DFT results

1. AuIn2 (space group I4/mcm): SevenNet-0 (machine-learned potential) volume 24 Å³/atom [expt.: AuIn2 (Fm-3m): volume 22.91 Å³/atom (diffraction)]
2. WRu4Al3 (space group I4/mmm, no. 139), ε_[100] = -0.75%, uniaxial: r2SCAN+D3(BJ) density of states within about 0.2 eV of the Fermi level 0.289 states/eV per atom, uniaxial stress, positive in tension -2.764 GPa
3. AgTl2AlF6 (space group Fm-3m): HSE06 computed band gap 5.0 eV
4. AsSI (space group P21/m, no. 11): MACE-MPA-0+D3(BJ) (machine-learned potential) (remark: doubtful: the cell is unstable against strain in DFT) bulk modulus 25 GPa
5. MgRh2In (space group Fm-3m, no. 225): PBEsol+DMFT largest lasting moment of a d shell in the paramagnet 0.051 μB, largest instantaneous moment of a d shell 1.087 μB, mass enhancement of the quasiparticles 1.138
6. CdZnTe2 (space group P3m1, no. 156): HISS computed smallest direct gap 1.996 eV
7. CaBeSi (space group F-43m, no. 216): r²SCAN formation energy 0.1 eV/atom
8. CsNa2TlCl4 (space group P2/m, no. 10): GGA-PBEsol volume 28 Å³/atom
9. In4GeBi2S (space group I-42m, no. 121): BLYP (remark: doubtful: it includes the strain energy of another functional's geometry) formation energy -0.1 eV/atom
10. Ti2NbZn3 (space group P4/mmm): rev-vdW-DF2 (remark: doubtful: it includes the strain energy of another functional's geometry) formation energy -0.2 eV/atom
11. Fe7Pd (space group Im-3m): SevenNet-0 (machine-learned potential) longitudinal speed of sound in a polycrystal 5.544 km/s, transverse speed of sound in a polycrystal 2.612 km/s, elastic Debye temperature 381.5 K
12. Ga5AlN6 (space group Cmmm, no. 65), +2% biaxial strain parallel to (001), zero out-of-plane strain: MACE-MPA-0 (machine-learned potential) energy relative to the unstrained cell 10.16 meV/atom, mean in-plane stress, positive in tension 8.101 GPa
13. PbCd4SeTe4 (space group I4/mmm): r²SCAN (remark: without LO-TO splitting) highest zone-center phonon 125 cm-1
14. HfGe2 (space group Cmcm), -1.5% biaxial strain in the (001) plane: GGA-PBEsol lowest optical phonon at the zone centre (negative if imaginary) 75.94 cm⁻¹
15. MnCoNi10 (space group C2/m, no. 12): WC magnetic moment 0.9 μB/atom
16. θ-Al2O3, +2% biaxial strain parallel to (001), zero out-of-plane strain: GGA-PBEsol lowest optical phonon at the zone centre (negative if imaginary) 188.2 cm⁻¹, mean electronic relative permittivity 3.228, long-wavelength refractive index (mean over directions) 1.797 [expt.: unstrained Al2O3 (phase not stated): electronic permittivity 3.1 (square of refractive index); unstrained Al2O3 (ruby, R-3c): refractive index 1.77 (ruby)]
17. InGa5P6 (space group P31m, no. 157): GGA-PBEsol (remark: without LO-TO splitting) highest zone-center phonon 382 cm-1
18. Y3IrNi2 (space group P4/mmm, no. 123): optB86b-vdW (remark: doubtful) density of states within about 0.2 eV of the Fermi level 0.599 states/eV per atom
19. Cd3ZnS3Te (space group Pm, no. 6), ε_biax = -1% in the (010) plane: MACE-MPA-0+D3(BJ) (machine-learned potential) volume 26 Å³/atom
20. Cs2SnCl5Br (space group I4mm, no. 107): GGA-PBEsol computed band gap 2.2 eV
21. ScRhFeCd (space group F-43m, no. 216): GGA-PBEsol computed band gap 0.0 eV
22. ScCdAu4 (space group F-43m, no. 216): r²SCAN (remark: without LO-TO splitting) highest zone-center phonon 234 cm-1
23. In2Ga3BN6 (space group Pmm2, no. 25): GGA-PBEsol (remark: without LO-TO splitting) highest zone-center phonon 867 cm-1
24. TaFeCoPb (space group F-43m): r²SCAN formation energy 0.3 eV/atom
25. Sr4Ag2N (space group I4/mmm, no. 139): r2SCAN+SOC formation energy -0.4 eV/atom
26. Fe7Al2 (space group P-3m1, no. 164), ε_biax = +1.2% in the (0001) plane: EAM (force field) lowest optical phonon at the zone centre (negative if imaginary) 119.4 cm⁻¹
27. Al4SiGe3O14 (space group R-3m): r²SCAN density 4.847 g/cm³, mean distance to the nearest neighbour 1.854 Å, lattice constant a 6.614 Å, lattice constant c 15.68 Å, mean distance from the Al site to its first shell of neighbours 2.159 Å
28. KN3 (space group P4/mmm): r²SCAN volume 17 Å³/atom [expt.: KN3 (I4/mcm): volume 16.62 Å³/atom (diffraction)]
29. ZrAuCl6 (space group P-1, no. 2): optB88-vdW density of states within about 0.2 eV of the Fermi level 0.569 states/eV per atom
30. In3AlAs2Sb2 (space group Cmm2, no. 35), ε_[010] = -0.5%, uniaxial: r²SCAN (remark: without LO-TO splitting) highest zone-center phonon 309 cm-1
31. Sn2Ge5C (space group R3m): HSE06 volume 22 Å³/atom
32. SrBrI (space group C2/m, no. 12): r2SCAN+rVV10 computed band gap 4.5 eV [expt.: SrBrI (Pnma): optical gap 5.7 eV (78 K)]